Ta₂CoMg₂O₈ [C2/c, monoclinic] | r2SCAN+U | vibrational free energy (50 K): 71 meV/atom | vibrational free energy (100 K): 69 meV/atom | vibrational free energy (200 K): 62 meV/atom | vibrational free energy (298 K): 47 meV/atom | vibrational free energy (600 K): -34 meV/atom | vibrational free energy (1000 K): -196 meV/atom
Sb₂O₃ [Pccn, orthorhombic], positive charge carriers (holes) | HSE06 + SOC | highest power factor over relaxation time (with a coefficient of at least 100 microvolt per K, 300 K): 3.9 ×10¹⁰ W/(m K² s) | highest power factor over relaxation time (with a coefficient of at least 100 microvolt per K, 600 K): 14 ×10¹⁰ W/(m K² s)
Al₂Hf₅C₃ [R3̄m, rhombohedral] | DFT (r2SCAN) | thermal pressure at 300 K (a): 3.1 MPa/K | thermal pressure at 300 K (b): 3.1 MPa/K | thermal pressure at 300 K (c): 3.0 MPa/K
SrCl₂·2H₂O [C2/c, monoclinic], n-type conduction | r2SCAN + SOC | Seebeck coefficient at 300 K (doping 1e+18 per cm³): -378 μV/K | Seebeck coefficient at 300 K (doping 1e+19 per cm³): -190 μV/K | Seebeck coefficient at 300 K (doping 1e+20 per cm³): -57 μV/K
gamma-Sr₂GeSe₄ | r2SCAN and r2SCAN+rVV10 | highest polar longitudinal frequency: 293 cm-1
trigonal Bi₂Mg₃ | r2SCAN+rVV10 | highest mode slope: 5.7 cm-1/GPa | highest mode Gruneisen parameter: 1.00 | least Gruneisen parameter of modes from 50 cm-1: 1.0 | bulk modulus: 42 GPa; vs lab value: bulk modulus 37 GPa (trigonal CaAl2Si2-type, 300 K, equation of state fit to powder XRD)
AlBi₃O₆ [Cmc2₁, orthorhombic] | DFT (r2SCAN) (remark: has imaginary modes) | electronic permittivity: 5.56 | refractive index: 2.36 | birefringence: 0.041 | reflectance below the gap: 0.164 | electronic polarisability: 21.5 Å³ per formula unit | highest polar longitudinal frequency: 796 cm-1
La₂OSeF₂ [P6₃/m, hexagonal] | DFT (r2SCAN) | mean phonon frequency (La): 134 cm-1 | mean phonon frequency (O): 358 cm-1 | mean phonon frequency (Se): 128 cm-1 | mean phonon frequency (F): 257 cm-1